| crystal | symmetry | method | shear modulus [GPa] | Young's modulus [GPa] | lab value |
|---|---|---|---|---|---|
| zinc tin antimonide (ZnSnSb₂) | P4̄2c | r2SCAN+rVV10 | 27 | 68 | - |
| NiZnAs | F4̄3m | r2SCAN+rVV10 | 30.2 | 83.6 | - |
| Ca15CrMn2Bi6N6 | P4/mmm | r2SCAN+rVV10 | 50.6 | 120 | - |
| Gd₂Mo₂O₇ | I4₁/a | r2SCAN+U | 90 | 234 | - |
| Li₄Mn₈Fe₃AlO₁₆ | Pm | r2SCAN+U | 34 | 90 | - |
| BaCrSb | P4/nmm | r2SCAN+rVV10 | 23 | 58 | - |
| Cr4Ti5Si3O20 | C2 | r2SCAN+U | 81 | 207 | - |
| SrSnSe2 | P4/mmm | r2SCAN+rVV10 | 28 | 70 | - |
| CuBeSCl | R3m | r2SCAN meta-GGA | 37 | 96 | - |
| TiGeSi | Cmcm | r2SCAN meta-GGA | 95 | 227 | - |
| TaPt₃ | Pm3̄m | r2SCAN meta-GGA | 67 | 186 | - |
| Mg7MnV2O10 | C2/m | r2SCAN+U | 120 | 290 | - |
| gallium(III) oxide (Ga₂O₃) | Fddd | r2SCAN meta-GGA | 91 | 230 | Ga2O3 (β, C2/m): shear modulus 88 GPa (298 K, Voigt average of measured single-crystal stiffnesses), Young's modulus 228 GPa (Voigt average from measured single-crystal stiffnesses) |
| Ti₂TcO₆ | Imm2 | r2SCAN meta-GGA | 61 | 166 | - |
| Y₄Co₃IO₁₄ | R3̄m | r2SCAN+U | 86 | 220 | - |
| β-boron suboxide | - | r2SCAN meta-GGA | 222 | 506 | B6O (R-3m): shear modulus 206 GPa (polycrystal), Young's modulus 484 GPa (polycrystal, 99% dense, pulse-echo ultrasound) |
| Ti₃Rh₂ | I4/mmm | r2SCAN meta-GGA | 60 | 161 | - |
| Ta2O3 | R-3 | r2SCAN meta-GGA | 77 | 199 | - |
| Be2CO4 | I-42d | r2SCAN meta-GGA | 154 | 380 | - |
| Rb₂CuFeCl₆ | Fm3̄m | r2SCAN+U+rVV10 | 16 | 43 | - |
| triphosphorus pentanitride (P₃N₅) | P2₁/c | r2SCAN meta-GGA | 78 | 177 | - |
| L12 TiPt3 | Pm-3m | r2SCAN meta-GGA | 119 | 308 | - |
| Ga₂VO₄ | Imma | r2SCAN+U | 83 | 219 | - |
| WMn₃Al₄Si₄ | P4/nmm | r2SCAN meta-GGA | 143 | 341 | - |
| LiCu2BP2O8(OH)2 | C2/c | r2SCAN meta-GGA | 48 | 116 | - |
| NbMoFeRu₃ZnSn | P4/nmm | DFT (PBEsol) | 94 | 250 | - |
| Tl₃GaSb₄ | P4̄3m | r2SCAN+rVV10 | 20 | 51 | - |
| chalcopyrite-type CuPN₂ | - | r2SCAN meta-GGA | 108 | 279 | - |
| In₂SnTe | Pmma | r2SCAN meta-GGA | 14 | 38 | - |
| Sr₂MoO₄ | I4/mmm | r2SCAN+U | 72 | 183 | - |
| Ti₂SiC | P6₃/mmc | r2SCAN meta-GGA | 129 | 311 | - |
| TaRu₁₆Si₁₅ | P4/mmm | r2SCAN meta-GGA | 108 | 287 | - |